Cs2TiO(P2O7) (Pnma): theory against experiment

### Volume
| source | value | notes |
|---|---|---|
| r2SCAN | 18.17 Å³/atom | calculated |
| expt. | 17.80 Å³/atom | 293 K, diffraction |